DFT results

When Zr substituting for Al in Fe3Al in Fm-3m (1 in 8) is calculated with PBEsol+DMFT, the max. long-lived d moment (PM state) is 2.346 μ_B and the largest instantaneous d-shell magnetic moment is 2.632 μ_B.
When V3IrRh in Cmmm is calculated with vdW-DF, the density of electronic states g(E) within roughly 0.4 eV on either side of the Fermi level is 1.045 states/eV per atom.
When the (001) facet of Mo3Zn2N in P4132 (10.1 Å film) is calculated with HISS, the E_vac − E_F is 4.23 eV.
When the (10-10) facet of ZrTi5 in P-62m (4.4 Å film) is calculated with PBEsol, the E_vac − E_F is 3.37 eV.
When Y2ZrPd9 in P4/mmm is calculated with PBEsol, the density of electronic states g(E) within roughly 0.4 eV on either side of the Fermi level is 0.444 states/eV per atom.
We ran PBEsol on the (110) facet of V5Mo4Rh in P4/mmm (8.6 Å film) and found that its surface energy per unit area is 2.85 J/m^2.
We ran HSE06 on ordered MoS0.5Te0.75Se0.75 in Pm (remark: doubtful: it includes the strain energy of another functional's geometry) and found that its mixing energy relative to Mo2STe3 and Mo2SSe3 in the Pmn21 structure is 19.52 meV per atom.
When Al substituting for Ni in NiHfP2 in P4/nmm (1 in 8) is calculated with MS1 (remark: doubtful: it includes the strain energy of another functional's geometry), the energy of substitution is 0.63 eV.
We ran PET-OMat-S+D3(BJ) (machine-learned potential) on a neutral Li interstitial defect (Li_i) in HgNO3I in Pnma (48-atom cell, from the pure elements) and found that its formation energy E_f is -2.68 eV.
We ran PBEsol on substitutional Zn on the Al site (Zn_Al) (site 4 of 7) in WAl4 in Cm (1 in 24) and found that its density of electronic states g(E) within roughly 0.4 eV on either side of the Fermi level is 0.366 states/eV per atom.
When YHf5In8 in Cmmm (close pair) is calculated with PET-OMat-S (machine-learned potential) (remark: doubtful: the result may have an error that comes from the set-up or the analysis), the E(pair) − E(isolated defects) is -0.298 eV.
We ran PET-MAD-S 1.6 (machine-learned potential) on a neutral La vacancy in La2Pd6Zn in P-3m1 (27-atom cell, from the pure elements) and found that its formation energy E_f is 4.76 eV.
We ran r2SCAN on a (11-20) slab of MgCuAs (about 8 Å thick (on the ordered crystal's own axes)) and found that its EA is 4.03 eV.
When a two-dimensional structure of SbSeCl in C2/m (4 layers) is calculated with LDA, the IP is 6.03 eV.
We ran PBEsol on the (010) facet of Cu3BiS4 in Pmn21 (13.0 Å film) and found that its calculated E_gap is 0.00 eV.
When the (101) facet of PdIn4 in P4/nbm (6.4 Å film) is calculated with LDA, the density of electronic states g(E) within roughly 0.2 eV on either side of the Fermi level is 0.475 states/eV per atom.
When a neutral Al antisite on the Cu site (Al_Cu) in ordered Hf0.5Zr0.5PdCuAl in P-4m2 (32-atom cell) is calculated with r2SCAN+SOC, the density of electronic states g(E) within roughly 0.4 eV on either side of the Fermi level is 0.307 states/eV per atom.
When a neutral I vacancy (V_I) in LiH2SeI in Pmma (40-atom cell) is calculated with HSE06, the calculated largest E_g near the Fermi energy is 1.889 eV, the calculated E_LUMO − E_HOMO is 1.424 eV, the total spin magnetic moment of the cell is 1 μ_B and the largest local spin magnetic moment μ_spin is 0.064 μ_B.
We ran HSE03 on a neutral Pd antisite on the Se site (Pd_Se) (next to 3 Pd) in Pd2SnTe3Se3 in Cm (27-atom cell) (remark: doubtful) and found that its density of electronic states g(E) within roughly 0.4 eV on either side of the Fermi level is 0.369 states/eV per atom.
We ran HSE06 on the (010) facet of TiWO5 in Cm (9.4 Å film) and found that its calculated E_g^dir is 3.046 eV.
We ran HISS on substitutional Ta on the Ti site (Ta_Ti) in ScHfTi2Sb2 in I4mm (1 in 10) and found that its density of electronic states g(E) within roughly 0.4 eV on either side of the Fermi level is 0.533 states/eV per atom.
When a neutral Ge vacancy (site 2 of 2) in SnGe5N8 in I-4 (28-atom cell) is calculated with r2SCAN, the calculated largest E_g near the Fermi energy is 0.659 eV and the calculated E_LUMO − E_HOMO is 0.659 eV.
When a neutral B vacancy (V_B) (site 2 of 2) in huntite-type LaFe3B4O12 (40-atom cell) is calculated with PBEsol+DMFT (remark: not the ground state), the max. long-lived d moment (PM state) is 4.722 μ_B and the largest instantaneous d-shell magnetic moment is 4.747 μ_B.
We ran PBEsol on TiTaW4 in Cmmm (remark: without LO-TO splitting) and found that its highest Γ-point phonon frequency is 267 cm⁻¹.
When a two-dimensional structure of MnPt3O8 in R-3m (1 layer) is calculated with GAM (remark: not the ground state), the largest local spin magnetic moment μ_spin is 3.185 μ_B.
When the (101) surface of Ba5Mg4In4 in C2/m (4.7 Å film) is calculated with r2SCAN, the density of electronic states g(E) within roughly 0.2 eV on either side of the Fermi level is 0.882 states/eV per atom.
We ran AM05 on Ag3Cu2 in R-3m and found that its density of electronic states g(E) within roughly 0.4 eV on either side of the Fermi level is 0.288 states/eV per atom.
When As substituting for Ge (4-fold site) in La2Rh4ZnGe3 in C222 (1 in 9) is calculated with r2SCAN+SOC, the density of electronic states g(E) within roughly 0.4 eV on either side of the Fermi level is 0.549 states/eV per atom.
When Te substituting for Ga in GaS in R-3m (1 in 14) is calculated with HSE06+D3(BJ), the calculated largest E_g near the Fermi energy is 0.722 eV, the calculated E_LUMO − E_HOMO is 0.326 eV, the total spin magnetic moment of the cell is 1 μ_B and the largest local spin magnetic moment μ_spin is 0.362 μ_B. Experimentally, GaS (3-layer polytype, R-3m) has a band gap of 2.55 eV (film, room-temperature photoluminescence).
When Si substituting for B in SrInB2O6 in R-3 (1 in 8) is calculated with HSE06 (remark: doubtful: it includes the strain energy of another functional's geometry), the energy of substitution is -2.29 eV.
We ran r2SCAN on the (100) facet of Na2ZnSiSe4 in I-4 (6.7 Å film) and found that its calculated E_g^dir is 2.862 eV.
We ran r2SCAN on a neutral Zn vacancy (V_Zn) in TaPd6Zn in P4/mmm (32-atom cell) and found that its average outward movement of the atoms coordinating the defect site is 0.010 angstrom and its largest host-atom relaxation distance is 0.066 angstrom.